Simulation summary

formula  symmetry  case  experimental value  functional  remark  result
N1 Nb2 Ti1  P4/nmm, tetragonal  -  -  r²SCAN  -  DOS within ~0.2 eV of EF 0.696 states/eV per atom
Zr2TaRu6Al3  Cmmm  on the lattice of Zr2TaRu6In3  -  HSE  -  calculated VBM–CBM gap 0.00 eV
B2Al2PSb2As  C2  -  -  GGA-PBEsol  -  enthalpy of formation 0.11 eV atom⁻¹
Ca1 Sc2 Se4  I422, tetragonal  -  -  r²SCAN  -  average volume per atom 27.6 A^3/atom
ZnHgS2  P3m1  on the lattice of ZnHgSe2  -  HSE  without LO-TO splitting  highest Γ-point phonon frequency 274 cm^-1
ordered LiAl0.5In0.5Se2  I-4, tetragonal  -  -  PET-OMAD-S (machine-learned potential)  without LO-TO splitting  highest Γ-point phonon frequency 363 cm^-1
Nb1 O8 Si2 Y1  I-4m2, tetragonal  constrained to the LaSi2NbO8 lattice  -  r²SCAN  -  average distance from each atom to its closest neighbor 1.749 Å; mean distance between the yttrium site and the 8 closest atoms 2.342 Å
La1 Rb2 Te4 Y1  P2/m, monoclinic  -  -  LDA  -  enthalpy of formation -1.44 eV atom⁻¹
Ba2ZrPbO6  Fm-3m  -0.5% uniaxial strain along [111]  -  vdW-DF-C09  -  strain energy per atom 0.220 meV per atom; longitudinal stress in uniaxial tension (+) or compression (−) -0.926 GPa
Au1 In2 O6 Sc1  P-1, triclinic  -  -  r²SCAN  -  unit-cell edge length a 3.306 Å; cell parameter along the b axis 5.368 Å; c-axis lattice parameter 6.960 Å; mass per unit volume 7.783 g/cm³; average distance from each atom to its closest neighbor 2.061 Å
4H-SiC  P63mc  at 15 GPa  SiC (3C, F-43m) at ambient pressure: smallest direct gap 6.0 eV (298 K)  HSE12s  -  calculated Eg (direct) 4.493 eV
LaAu2Zn2  I4/mmm  +1.5% uniaxial strain along [001]  -  WC  -  calculated VBM–CBM gap 0.00 eV
M-YTaO4  -  +1% [100] uniaxial strain  unstrained YTaO4 (P2/c): volume 12.25 Å³/atom (diffraction)  GGA-PBEsol  -  average volume per atom 12.1 A^3/atom
Li2 Se3 Sn1  Imm2, orthorhombic  -  -  GGA-PBEsol  -  calculated Eg (direct) 1.034 eV
V4Ni  C2/m  -1.5% biaxial strain in the (001) plane  -  MEAM (force field)  -  minimum optical phonon frequency ω_min at the Γ point (imaginary modes negative) 142.4 cm^-1
Ca1 Pd1 Sn1  P4/nmm, tetragonal  -  -  HSE  without LO-TO splitting  highest Γ-point phonon frequency 187 cm^-1